DFT results

formula  symmetry  system  theory  remark  cell volume per atom [A^3/atom]  expt.
TiMg$_{2}$GeO$_{6}$  #146  uniaxial [0001] strain of -1.6%  MACE-MPA-0 (machine-learned potential)  -  10.2  -
Sc$_{2}$MgO$_{4}$  #227  -  DFT (PBEsol)  -  11.8  -
ZrTiN2  P3m1  -  PET-OMAD-S (machine-learned potential)  -  10.5  -
MoNbN$_{2}$  #164  -2.4% (10-10) biaxial strain  PET-MAD-S 1.6 (machine-learned potential)  -  10.1  -
SnSiGe$_{2}$  #156  -1% (0001) biaxial strain  GFN1-xTB (tight binding)  -  25.2  -
RuCoNiSi6  I4mm  -  SevenNet-l3i5 (machine-learned potential)  -  13.7  -
CaTiGa4  P6/mmm  -  DFT (PBEsol)  -  18.1  -
double perovskite RuLa$_{2}$LiO$_{6}$  -  -1.5% (100) biaxial strain  DFT (PBE)  not the ground state  12.4  unstrained RuLa2LiO6 (P21/c): volume 12.20 Å³/atom (diffraction)
Ga$_{4}$N$_{2}$PAs  #121  +2% (110) biaxial strain  DFT (PBEsol)  -  16.3  -
ZnCoZr$_{6}$  #200  -  DFT (PBEsol)  -  19.2  -
Al$_{2}$S$_{2}$Se  #164  -  r²SCAN+D3(BJ)-ATM  -  22.4  -
Si5C3  Cm  -  MEAM (force field)  -  12.7  -
Ru$_{2}$CaSrO$_{6}$  #121  -1.2% (001) biaxial strain  DFT (PBE)  -  11.9  -
TiSi2O6  C2  -  SevenNet-l3i5 (machine-learned potential)  -  15.5  -
orthorhombic tridymite (SiO$_{2}$)  #20  uniaxial [100] strain of +0.75%  non-SCC DFTB (tight binding)  -  14.1  unstrained SiO2 (C2221): volume 15.08 Å³/atom (diffraction)
CeAlGe  I41md  +1.5% uniaxial strain along [100]  DFT (PBEsol)  -  21.7  -
ZnMg$_{2}$O$_{3}$  #164  uniaxial [0001] strain of -0.8%  r2SCAN meta-GGA  -  9.4  -
MgGeN$_{2}$  #156  -  PBEsol+D3(BJ)  -  12.0  -
TaTiC$_{2}$  #166  +1.5% (0001) biaxial strain  DFT (PBEsol)  -  10.7  -
Au2Cu2InAg  I4mm  -  DFT (PBE)  -  18.1  -
Sn$_{5}$C$_{4}$Ge  #160  -  DFT (PBEsol)  -  18.1  -
AgNa$_{4}$F$_{3}$Br$_{2}$  #71  -  DFT (PBEsol)  -  18.2  -
Mn6AgZnN2  P4/mmm  +2.4% uniaxial strain along [100]  DFT (PBEsol)  -  11.0  -
Li$_{4}$BN$_{2}$Cl  #123  -  PET-OMAD-S (machine-learned potential)  -  16.8  -